Computed values

VW2B2 (space group P4/mbm), Sn substituting for V, 1 in 6 / r2SCAN / a: 5.917 Å / unit cell dimension c: 3.149 Å / average bond length at the dopant site (4 nearest neighbors): 2.473 Å / ΔV/V (per-atom volumes): 1.976 %
Ca2Sb2O7 (space group Fd-3m), P substituting for Sb, 1 in 8 / r2SCAN / a: 10.22 Å / average bond length at the dopant site (6 nearest neighbors): 1.754 Å / ΔV/V (per-atom volumes): -3.475 %
elpasolite-type K₂LiFeF₆ (space group Fm-3m) / r2SCAN / a: 7.984 Å
tetragonal Ba₂S (space group P4/nmm) / r2SCAN / a: 4.553 Å / unit cell dimension c: 12.81 Å
K2HfTaO6 (space group Fm-3m), Ca substituting for K, 1 in 8 / r2SCAN / a: 8.122 Å / average bond length at the dopant site (12 nearest neighbors): 2.782 Å / ΔV/V (per-atom volumes): -0.703 %
trigonal LaHfSbO₆ (space group P312) / HSE06 / a: 5.374 Å / unit cell dimension c: 5.154 Å / theoretical density: 6.893 g cm⁻³ / average nearest-neighbor distance: 2.051 Å / min. internuclear distance: 1.989 Å
cubic VPt₃ (space group Pm-3m), Zr_{Pt} defect, 1 in every 24 substituted / PBEsol / a: 3.888 Å / average bond length at the dopant site (12 nearest neighbors): 2.782 Å / ΔV/V (per-atom volumes): 1.395 %
BeZn3Se4 (space group R3m), Cl substituting for Se (site 4 of 4), 1 in 16 / r2SCAN / a: 3.923 Å / unit cell dimension c: 38.82 Å / average bond length at the dopant site (4 nearest neighbors): 2.475 Å / ΔV/V (per-atom volumes): 0.917 %
Pd2InSb (space group P-6m2), Si substituting for Sb, 1 in 8 / r2SCAN / a: 4.067 Å / unit cell dimension c: 5.562 Å / average bond length at the dopant site (6 nearest neighbors): 2.534 Å / ΔV/V (per-atom volumes): -1.528 %
low-temperature monoclinic bismuth(III) phosphate / r2SCAN / a: 6.487 Å / lattice parameter b: 6.965 Å / unit cell dimension c: 8.175 Å / lattice angle β of the conventional cell: 126.5 °; vs expt.: b = 6.942 Å (300 K, powder X-ray diffraction, on the paper's own axes)
layered perovskite Li₂SrTa₂O₇ (space group I4/mmm) / r2SCAN / a: 3.948 Å / unit cell dimension c: 18.17 Å; vs expt.: a = 3.95, c = 18.2 Å (diffraction)
Rh₅Ge₃, (100) thin film, ~14 Å thick / PBEsol / a: 3.979 Å / lattice parameter b: 10.32 Å / average nearest-neighbor distance: 2.436 Å / vertical distance between the top and bottom atoms: 12.23 Å
In5Al3As2Sb6 (space group Pm) / r2SCAN / a: 8.967 Å / lattice parameter b: 4.451 Å / unit cell dimension c: 12.48 Å
hexagonal TiGa₆ (space group P6₃/mmc), Mg_{Ti} defect, 1 in every 6 substituted / r2SCAN / a: 5.550 Å / unit cell dimension c: 8.996 Å / average bond length at the dopant site (12 nearest neighbors): 2.770 Å / ΔV/V (per-atom volumes): 1.173 %
tetragonal manganese monoboride (space group I4₁/amd), vanadium atom occupying a Mn lattice site, 1 in every 16 substituted / r2SCAN / a: 2.961 Å / unit cell dimension c: 15.38 Å / average bond length at the dopant site (7 nearest neighbors): 2.213 Å / ΔV/V (per-atom volumes): 0.376 %
trigonal Tl₂ZrF₆ (space group P-3m1), In_{Tl} defect, 1 in every 6 substituted / r2SCAN / a: 6.113 Å / unit cell dimension c: 4.804 Å / average bond length at the dopant site (12 nearest neighbors): 3.145 Å / ΔV/V (per-atom volumes): 0.454 %